{"compound": "BaMg3", "space_group": "P63/mmc", "method": "r2SCAN+rVV10", "volume [Å³/atom]": 34}
{"compound": "ThOI2", "space_group": "R3m", "method": "r2SCAN+D3(BJ)-ATM", "volume [Å³/atom]": 29}
{"compound": "PdS2", "space_group": "Pnnm", "method": "PBEsol", "volume [Å³/atom]": 17, "experiment": "PdS2 (Pbca): volume 18.99 Å³/atom (diffraction)"}
{"compound": "ZrW2O8", "space_group": "P-3m1", "method": "rVV10", "volume [Å³/atom]": 16, "experiment": "ZrW2O8 (P213): volume 17.44 Å³/atom (diffraction)"}
{"compound": "Hf2Ti2MoIr3", "space_group": "F222", "method": "MACE-MPA-0 (machine-learned potential)", "volume [Å³/atom]": 16}
{"compound": "V2MoCr", "space_group": "P4/mmm", "method": "PBEsol", "volume [Å³/atom]": 13}
{"compound": "CdO", "space_group": "Fm-3m", "method": "SevenNet-0+D3(BJ) (machine-learned potential)", "volume [Å³/atom]": 13, "experiment": "volume 12.94 Å³/atom (diffraction)"}
{"compound": "In2BiSb3", "space_group": "P-6m2", "method": "LDA", "volume [Å³/atom]": 27}
{"compound": "WFe2Al", "space_group": "P4/mmm", "method": "SevenNet-0 (machine-learned potential)", "volume [Å³/atom]": 13}
{"compound": "Co4Pd2Ni", "space_group": "R3m", "method": "r2SCAN", "volume [Å³/atom]": 12}
{"compound": "UO3", "space_group": "P212121", "method": "r2SCAN+rVV10", "volume [Å³/atom]": 13, "experiment": "UO3 (Pm-3m): volume 17.82 Å³/atom (diffraction)"}
{"compound": "V5Mo", "space_group": "Cmmm", "method": "r2SCAN", "volume [Å³/atom]": 14}
{"compound": "Ba2TeSe", "space_group": "P4/mmm", "method": "r2SCAN", "volume [Å³/atom]": 35}
{"compound": "Y2Ag2Mg3", "space_group": "C2/m", "method": "SG4", "volume [Å³/atom]": 23}
{"compound": "CaZnO2", "space_group": "Pmmn", "method": "WC", "volume [Å³/atom]": 12}
{"compound": "K2SrCdBi2", "space_group": "P-4m2", "method": "B1WC", "volume [Å³/atom]": 37}
{"compound": "In3GaSe3S", "space_group": "Pm", "method": "SevenNet-l3i5+D3(BJ) (machine-learned potential)", "volume [Å³/atom]": 28}
{"compound": "Ta3Nb5Si6", "space_group": "Amm2", "method": "r2SCAN", "volume [Å³/atom]": 16}
{"compound": "PdNi5Te4Se4", "space_group": "Imm2", "method": "MACE-MPA-0 (machine-learned potential)", "volume [Å³/atom]": 20}
{"compound": "LaIrGe2", "space_group": "Cmcm", "method": "PET-OMAD-S (machine-learned potential)", "volume [Å³/atom]": 20}
{"compound": "Sc6Se5S", "space_group": "C2/m", "method": "SevenNet-l3i5 (machine-learned potential)", "volume [Å³/atom]": 20}
{"compound": "La2GeI2", "space_group": "R-3m", "method": "rev-vdW-DF2", "volume [Å³/atom]": 37, "experiment": "volume 37.51 Å³/atom (diffraction)"}
{"compound": "AlGa3S4Se2", "space_group": "Cm", "method": "PET-OMat-S (machine-learned potential)", "volume [Å³/atom]": 26}
{"compound": "PtPdSe4", "space_group": "C2/m", "method": "rVV10", "volume [Å³/atom]": 21}
{"compound": "Zr2TaNb3N2", "space_group": "Imma", "method": "PBEsol", "volume [Å³/atom]": 15}
{"compound": "Zr8Si", "space_group": "I4/mmm", "method": "PET-OMat-S (machine-learned potential)", "volume [Å³/atom]": 22}
{"compound": "In6BiSb2Se3", "space_group": "C2/m", "method": "HSE12s+SOC", "volume [Å³/atom]": 27}
{"compound": "SnSeTe", "space_group": "Pnma", "method": "MACE-MPA-0 (machine-learned potential)", "volume [Å³/atom]": 35}
{"compound": "VMnCo6", "space_group": "Amm2", "method": "PBEsol", "volume [Å³/atom]": 10}
{"compound": "α-Ga2O3", "space_group": "R-3c", "method": "PBEsol", "volume [Å³/atom]": 10, "experiment": "Ga2O3 (C2/m): volume 10.44 Å³/atom (273 K, diffraction)"}
{"compound": "rutile TiO2", "method": "PBEsol", "volume [Å³/atom]": 10, "experiment": "volume 10.41 Å³/atom (diffraction)"}
{"compound": "RbMgSb", "space_group": "P4/nmm", "method": "PBEsol", "volume [Å³/atom]": 33}